Task: estimate the r2SCAN result for Rb2PdO2 [Immm, no. 71].
Answer: lattice parameter along the a axis 3.198 Å, unit-cell parameter b 6.202 Å, cell parameter along the c axis 9.019 Å, calculated density 5.742 g cm⁻³, avg. NN distance rNN 2.397 Å and average distance between Rb and its 17 nearest neighbours 3.296 Å

Task: estimate the r2SCAN result for CdHgSTe [Pmm2, no. 25].
Answer: lattice parameter along the a axis 4.436 Å, unit-cell parameter b 4.439 Å, cell parameter along the c axis 12.25 Å, calculated density 6.506 g cm⁻³, avg. NN distance rNN 2.670 Å and minimum first-shell distance around Cd 2.570 Å

Q: What does r²SCAN+D3(BJ) give for ScZn3GaSe6 [R3m, no. 160]?
A: The lattice parameter along the a axis is 3.942 Å, the cell parameter along the c axis is 56.91 Å, the calculated density is 5.104 g cm⁻³ and the avg. NN distance rNN is 2.446 Å.

Q: What does r2SCAN give for ScRhCuAl [F-43m, no. 216]?
A: The lattice parameter along the a axis is 6.195 Å, the calculated density is 6.659 g cm⁻³ and the avg. NN distance rNN is 2.683 Å.

Task: estimate the r2SCAN result for La2InGa [P4/mmm, no. 123].
Answer: lattice parameter along the a axis 3.846 Å, cell parameter along the c axis 7.805 Å, calculated density 6.650 g cm⁻³ and avg. NN distance rNN 3.315 Å

Task: estimate the r2SCAN result for GaAlB2N4 [Cm] (-1.6% biaxial strain in the (100) plane).
Answer: lattice parameter along the a axis 10.50 Å, unit-cell parameter b 2.797 Å, cell parameter along the c axis 4.927 Å, calculated density 4.465 g cm⁻³, avg. NN distance rNN 1.655 Å and minimum first-shell distance around N 1.521 Å

Task: estimate the HSE06 result for AuIrS2 [R-3m, no. 166] (+2% uniaxial strain along [0001]).
Answer: lattice parameter along the a axis 3.565 Å, cell parameter along the c axis 21.08 Å, calculated density 9.731 g cm⁻³, avg. NN distance rNN 2.345 Å, minimum first-shell distance around Au 2.337 Å and first-shell Au bond distance (max.) 2.337 Å

Task: estimate the r2SCAN result for Cu3Si [P6_3/mmc, no. 194].
Answer: lattice parameter along the a axis 5.139 Å, cell parameter along the c axis 4.077 Å, calculated density 7.792 g cm⁻³ and avg. NN distance rNN 2.514 Å

Q: What does r2SCAN give for Cu2SnTe3 [Imm2, no. 44] (at 1.5 GPa)?
A: The lattice parameter along the a axis is 4.323 Å, the unit-cell parameter b is 12.87 Å, the cell parameter along the c axis is 6.024 Å, the calculated density is 6.229 g cm⁻³, the avg. NN distance rNN is 2.585 Å and the minimum first-shell distance around Te is 2.546 Å.
Experimentally, Cu2SnTe3 (Imm2) has a = 4.274, b = 12.833 Å (powder XRD, on the paper's own axes). Experimentally, Cu2SnTe3 (cubic, F-43m) at ambient pressure has a density of 6.23 g/cm³.

Task: estimate the r2SCAN result for La4Pt4SbAs3 [Imm2, no. 44].
Answer: lattice parameter along the a axis 4.419 Å, unit-cell parameter b 16.48 Å, cell parameter along the c axis 7.686 Å, calculated density 9.979 g cm⁻³ and avg. NN distance rNN 2.757 Å

Q: What does HSE06 give for Sn3Si2Ge [Imm2, no. 44] (-1.5% biaxial strain in the (001) plane)?
A: The lattice parameter along the a axis is 4.211 Å, the unit-cell parameter b is 12.54 Å, the cell parameter along the c axis is 6.125 Å, the calculated density is 4.979 g cm⁻³, the avg. NN distance rNN is 2.497 Å and the minimum first-shell distance around Si is 2.395 Å.

Task: estimate the r2SCAN result for marcasite-type NiAs2.
Answer: lattice parameter along the a axis 4.758 Å, unit-cell parameter b 5.771 Å, cell parameter along the c axis 3.549 Å, calculated density 7.106 g cm⁻³ and avg. NN distance rNN 2.347 Å
Experimentally, NiAs2 (Pnnm) has a = 4.79 Å (oP6, on the paper's own axes) and a density of 7.091 g/cm³ (rammelsbergite, X-ray density).

Task: estimate the r2SCAN result for Ga3P2Sb [P3m1].
Answer: lattice parameter along the a axis 4.014 Å, cell parameter along the c axis 9.872 Å, calculated density 4.737 g cm⁻³ and avg. NN distance rNN 2.402 Å

Task: estimate the r2SCAN result for NaLi2O9 [Imm2, no. 44].
Answer: lattice parameter along the a axis 5.054 Å, unit-cell parameter b 8.687 Å, cell parameter along the c axis 5.662 Å, calculated density 2.416 g cm⁻³ and avg. NN distance rNN 1.553 Å

Q: What does r2SCAN give for FrNaTe [P4/nmm, no. 129]?
A: The lattice parameter along the a axis is 5.370 Å, the cell parameter along the c axis is 8.721 Å, the calculated density is 4.934 g cm⁻³, the avg. NN distance rNN is 3.454 Å and the average distance between Te and its 4 nearest neighbours is 3.172 Å.

Task: estimate the r2SCAN result for Cu3Au-type Mn3Pt.
Answer: lattice parameter along the a axis 3.934 Å, calculated density 9.819 g cm⁻³, avg. NN distance rNN 2.781 Å, minimum first-shell distance around Mn 2.781 Å and first-shell Mn bond distance (max.) 2.781 Å
Experiment gives it a = 3.836 Å (L1_2).